According to r2SCAN, Au3Hg2In3Te8 (space group P-4) (on the lattice of Ag3Hg2In3Te8) has a lowest Γ-point phonon frequency excluding acoustic modes (imaginary reported as negative) of 10.08 cm⁻¹.
According to HSE06, CsAlBiH (space group P3m1, no. 156) (remark: doubtful) has an orientationally averaged effective hole mass (harmonic average) of 0.143 m₀.
According to SCAN, SnPtS2Te2 (space group P3m1, no. 156) has a density of states within about 0.2 eV of the Fermi energy of 0.247 states/eV per atom.
At the r2SCAN+SOC level, AlGaB2Sb3As (space group Pm, no. 6) shows a V/N of 22.0 A^3/atom.
According to r2SCAN, Cd4S2SeTe (space group I-42m, no. 121) has an electron effective mass m* of 0.12 m₀.
At the PET-MAD-S 1.6 (machine-learned potential) level, La3CAs (space group Pm-3m, no. 221) shows a V/N of 26.3 A^3/atom.
At the HSE06 level, BaSWO6 (space group P3) shows a calculated bandgap energy of 4.60 eV.
At the r2SCAN level, CuInSSe (space group Cc, no. 9) shows a highest phonon frequency at q = 0 for the cell used in the calculation of 303.1 cm⁻¹.
At the r2SCAN level, AcKSe2 (space group R-3m, no. 166) shows a V/N of 34.7 A^3/atom.
According to r2SCAN, BiO2 (space group C2/c, no. 15) (-1.6% uniaxial strain along [100]) has a V/N of 14.2 A^3/atom. As measured, unstrained BiO2 (C2/c) has a volume of 13.98 Å³/atom (diffraction).
According to HSE06+D3, GaCl (space group C2/m, no. 12) (+1.2% shear strain between [100] and [010]) has a calculated Eg^dir of 1.468 eV, an energy difference ΔE with respect to the unstrained lattice of 0.191 meV per atom and a shearing stress of 0.175 GPa.
According to TM, ZrIrCuIn (space group F-43m, no. 216) has a density of states within about 0.2 eV of the Fermi energy of 0.712 states/eV per atom and an average Fermi velocity of 3.683 10⁵ m/s.
At the rVV10 level, MgTiAuCu (space group F-43m, no. 216) (on the lattice of MgTiAuAg) shows a density of states within about 0.2 eV of the Fermi energy of 0.682 states/eV per atom and an average Fermi velocity of 3.391 10⁵ m/s.
At the HSEsol level, MgNb2Ni3 (space group P4/mmm, no. 123) (+1.6% biaxial strain in the (001) plane, other dimensions held) shows a calculated bandgap energy of 0.00 eV.
According to WC, Ca2CuGa (space group Fm-3m) has a density of states within about 0.2 eV of the Fermi energy of 0.629 states/eV per atom, an average Fermi velocity of 5.982 10⁵ m/s, a G_Hill of 24.76 GPa, a Hill-averaged Young's modulus of 62.76 GPa, a C11 of 62.04 GPa and a C12 of 36.38 GPa.
According to PBEsol, BaV2O6 (space group C2/m, no. 12) has a lowest Γ-point phonon frequency excluding acoustic modes (imaginary reported as negative) of 63.53 cm⁻¹.
According to HSE06, In2AlN3 (space group P3m1, no. 156) (at 15 GPa) has a calculated bandgap energy of 1.66 eV.
At the MS1 level, InGaAl2P4 (space group Cm, no. 8) (-4.5% biaxial strain in the (001) plane) shows a calculated Eg^dir of 1.844 eV.
According to PBEsol, KNa2CuO2 (space group I4/mmm, no. 139) has a formation energy per atom of -1.11 eV/atom.
According to r2SCAN, Pt2PdAl (space group Fmmm) has a calculated bandgap energy of 0.00 eV.
According to GFN1-xTB (tight binding), InAlP2 (space group P-4m2, no. 115) (remark: without LO-TO splitting) has a highest Γ-point phonon frequency of 377 cm⁻¹.
At the HSE06 level, YScS4 (space group P-1) shows a calculated bandgap energy of 2.60 eV.
According to HSE06, Sc3N2 (space group P-3m1) (+0.5% biaxial strain in the (0001) plane) has a calculated bandgap energy of 0.00 eV.
According to HSE06, Sr2OS (space group R-3m) has a calculated Eg^dir of 3.966 eV.
At the PBEsol level, SrAl4S7 (space group C2/c, no. 15) (-2% uniaxial strain along [010]) (remark: without LO-TO splitting) shows a highest Γ-point phonon frequency of 520 cm⁻¹.
According to PBEsol, KLiGeF6 (space group P312) has a C33 of 42.04 GPa, a C44 of 15.17 GPa, a Poisson's ratio (Hill) of 0.285, a polycrystalline longitudinal sound velocity of 4.066 km s⁻¹, an isotropic aggregate VS of 2.228 km s⁻¹ and a ΘD (elastic) of 303.2 K.
According to r2SCAN, La3AgN3 (space group P4/mmm) has a density of states within about 0.2 eV of the Fermi energy of 0.300 states/eV per atom.
According to PBEsol, Cu2CdIn2Se3S2 (space group Cm, no. 8) has a V/N of 23.4 A^3/atom.
According to SOGGA, Ag2CdSiSe3Te (space group Cm) has a formation energy per atom of -0.23 eV/atom.
At the r2SCAN+D3(BJ)-ATM+SOC level, CsYSeTe (space group R3m) shows a formation energy per atom of -1.85 eV/atom.
At the PET-OMAD-S (machine-learned potential) level, Sc2CuRu (space group P4/mmm) shows a G_Hill of 51.15 GPa, a Hill-averaged Young's modulus of 134.0 GPa, a highest phonon frequency at q = 0 for the cell used in the calculation of 269.0 cm⁻¹, a mixing enthalpy with respect to Pm-3m ScRu and Pm-3m ScCu of -56.66 meV per atom, a Poisson's ratio (Hill) of 0.310 and a polycrystalline longitudinal sound velocity of 5.326 km s⁻¹.
According to PBEsol, Y2LiSi2 (space group P4/mbm, no. 127) has a density of states within about 0.2 eV of the Fermi energy of 0.563 states/eV per atom.